Calculated properties

Task: estimate the MACE-MPA-0 (machine-learned potential) result for chalcopyrite AgGaS2 ([110] axis strained uniaxially by -1.2%).
Answer: atomic volume 22.1 Å3/atom
As measured, unstrained AgGaS2 (I-42d) has a volume of 21.15 Å³/atom (diffraction).

Task: estimate the PET-OMat-S (machine-learned potential) result for Mo3In in Pm-3n.
Answer: atomic volume 16.7 Å3/atom

Q: What does PBEsol give for Li7Zn in Fm-3m?
A: The incompressibility is 18 GPa.

Q: What does WC give for IrCu2Al in I4/mmm (on the lattice of NiCu2Al)?
A: The calculated E_gap is 0.00 eV.

Task: estimate the PET-MAD-S 1.6 (machine-learned potential) result for CuGa2AsSeS in C222_1.
Answer: atomic volume 21.1 Å3/atom

Task: estimate the PBEsol result for Ag3SeF in R3.
Answer: softest optical mode frequency at q = 0 (negative if unstable) 57.86 1/cm

Q: What does HSE06 give for Cu2HgSiSeS2Te in Cm (under uniaxial strain of -1.5% in the [100] direction, other dimensions fixed)?
A: The nearest-neighbor distance averaged over all atoms is 2.308 Å, the min. Se–1NN distance is 2.287 Å and the longest Se–neighbour distance in the first coordination sphere is 2.599 Å.

Q: What does PBEsol give for Mg2PbZnSe4 in I-42m?
A: The direction-averaged hole mass m_h (harmonic mean) is 0.726 m0, the Hill-averaged shear modulus G_H is 7.07 GPa, the Hill-averaged Young's modulus is 20.16 GPa, the C11 is 63.57 GPa and the C12 is 42.56 GPa.

Q: What does rev-vdW-DF2 give for CdZn5STe4Se in Cm?
A: The formation energy per atom is -0.57 eV per atom.

Task: estimate the HSE06 result for Sc2CO in R-3m.
Answer: calculated E_gap 1.33 eV

Task: estimate the HSE06 result for SrLuAuSTe2 in Cmcm.
Answer: calculated E_gap 1.50 eV

Q: What does PET-MAD-S 1.6 (machine-learned potential) give for Al2NP in Pmn2_1 (external pressure of 6 GPa)?
A: The atomic volume is 14.0 Å3/atom.

Q: What does N12 give for Cs2KIn2I5 in C2/m?
A: The direction-averaged hole mass m_h (harmonic mean) is 2.274 m0 and the ΔE_mix vs. C2/m Cs3In2I5 and C2/m K3In2I5 is 1.703 meV per atom.

Task: estimate the r2SCAN result for TiTe3 in P4/mmm.
Answer: formation energy per atom -0.17 eV per atom

Q: What does BLYP give for SrNi2Ga3 in P6/mmm?
A: The calculated E_gap is 0.00 eV.

Q: What does PET-OMAD-S (machine-learned potential) give for Sr2AgAu3Al6 in P-6m2?
A: The incompressibility is 81 GPa.

Task: estimate the PBEsol result for LaCuSnS3 in Ama2.
Answer: direction-averaged hole mass m_h (harmonic mean) 0.765 m0, Hill-averaged shear modulus G_H 16.65 GPa, Hill-averaged Young's modulus 43.29 GPa, Poisson's ratio (Hill) 0.300 and longitudinal sound velocity v_l (polycrystalline) 3.392 km s⁻¹

Task: estimate the PBEsol result for GaB2P3 in P3m1 (at 4 GPa).
Answer: atomic volume 13.7 Å3/atom

Q: What does r2SCAN-L give for Co2SnSi2 in P-3m1 (on the lattice of Co2AlSi2)?
A: The calculated E_gap is 0.00 eV.

Q: What does AK13 give for ThOsH6 in R-3m (at 4 GPa)?
A: The calculated E_gap is 2.43 eV.

Q: What does PBEsol give for Ag4Zn2Al in Cmmm (remark: doubtful)?
A: The average DOS within approximately ±0.2 eV of the Fermi level is 0.329 states/eV per atom.

Task: estimate the r2SCAN result for ScCuSe2 in C2/m.
Answer: formation energy per atom -1.30 eV per atom

Q: What does HSE06 give for CsMgSbBr6 in P312?
A: The calculated E_gap is 3.82 eV.

Task: estimate the LDA+U result for Ca2ZnPAs in Cmc2_1.
Answer: effective mass of electrons 0.31 m0